First-principles data

[r²SCAN] BeIr2Tb2(0 0 1) surface (No. 15): surface formation energy = 1.52 J m-2
[r²SCAN] ZrBi (P63/mmc), (10-12) surface: work function Φ = 4.10 eV
[r²SCAN] Ti3SiO(1 3 0) surface (No. 63): work function Φ = 3.89 eV
[r²SCAN] Cd3MgS4 (No. 215): volume per atom = 24.6 Å³ per atom
[r²SCAN+rVV10] ZrAgKS3 (No. 11): density ρ = 4.01 g/cm3, energy above the lowest-energy combination of other phases = -27 meV atom⁻¹, E_coh = 4.60 eV per atom
[r²SCANh] InHg6Cu16Ge8SbS32 (No. 8), spin-unpolarized: volume per atom = 20.1 Å³ per atom
[HSE06] InCdSbTe (No. 160): calculated bandgap energy = 0.73 eV
[r²SCAN+rVV10, harmonic] YTaC2 (R-3m): r2SCAN-calculated lowest optical vibrational frequency at Γ (minus sign for imaginary modes) = 132 cm-1, maximum Γ-point phonon frequency ω_max (r²SCAN, no non-analytic term correction) = 691 cm-1, softest cell-doubling zone-boundary phonon in r2SCAN (imaginary frequencies given as negative) = 54 cm-1, wavenumber of the largest imaginary mode at the r²SCAN level (written as negative, 0 if absent) = 0 cm-1, highest frequency in the r²SCAN phonon dispersion = 691 cm-1, mean vibrational frequency from the r²SCAN functional = 350 cm-1
[HSE06] Sr3Ga2O6 (R-3): calculated smallest direct gap = 4.46 eV, calculated band-gap energy (incl. SOC) = 4.44 eV
[a hybrid's calculation of manganese's light (HSE06 ΔSCF on r²SCAN+U's structure, scaled to measurement)] Zn2CaF6 (No. 60), ion: Mn2+, site: Ca: emission energy E_em of Mn²⁺ = 2.315 eV
[r²SCAN+rVV10] BaSn2O4H2 (No. 11): density ρ = 4.99 g/cm3, energy above the lowest-energy combination of other phases = 30 meV atom⁻¹, E_coh = 4.56 eV per atom
[HSE06] CrNdB4 (No. 55) (remark: 4f levels left out): calculated bandgap energy = 0.00 eV
[r²SCAN] Pt2Sr3(11-20) surface (No. 148), slab: large: ΔE_CO* (r2SCAN) = -1.727 eV
[r²SCAN] La12MgNi6 (Im-3): formation energy from the elements = -0.22 eV per atom
[r²SCAN] HfCu2Se3 (No. 12): elastic shear modulus = 26 GPa, Young's modulus (Y) = 68 GPa
[r²SCAN] FeRe3 (No. 139): formation energy from the elements = 0.11 eV per atom